First-principles data

Formula  Space group  Case  measured  Functional  Result
MgZnO2  R3m  -0.75% biaxial strain in the (0001) plane  -  rigid-ion Morse (force field)  energy relative to the unstrained cell 0.988 meV/atom; mean in-plane stress, positive in tension -1.794 GPa
rutile O2Sn  P42/mnm  at 3 GPa  O2Sn (P42/mnm) at ambient pressure: volume 11.92 Å³/atom (diffraction)  DFT-LDA  volume 11.7 Å³ per atom
cooperite (PtS)  -  -0.75% uniaxial strain along [001]  unstrained PtS (P42/mmc): density 10.04 g/cm³ (298 K); unstrained PtS (cooperite, P42/mmc): a = 3.47, c = 6.11 Å (298 K, X-ray diffraction)  DFT (PBEsol)  lattice constant a 3.483 Å; lattice constant c 6.021 Å; density 10.32 g/cm³; mean distance to the nearest neighbour 2.302 Å; shortest distance from Pt to its first shell of neighbours 2.302 Å; longest distance from Pt to its first shell of neighbours 2.302 Å
AgPb3  Pm-3m  -  -  PW91  density of states within about 0.4 eV of the Fermi level 0.419 states/eV per atom
MgO  Fm-3m  -3.6% biaxial strain in the (111) plane, other dimensions held  unstrained MgO (Fm-3m): band gap 7.7 eV (approximate)  WC  theoretical band gap 5.22 eV
AlGa2N2P  I-4m2  -  -  r2SCAN meta-GGA  theoretical smallest direct gap 0.736 eV
GeHfNi  F-43m  -  -  DFT (PBE)  lowest optical phonon at the zone centre (negative if imaginary) 189.9 cm⁻¹
CsO  Immm  -1.2% biaxial strain in the (001) plane  unstrained CsO (Immm): volume 26.11 Å³/atom (diffraction)  BLYP+D3  volume 27.9 Å³ per atom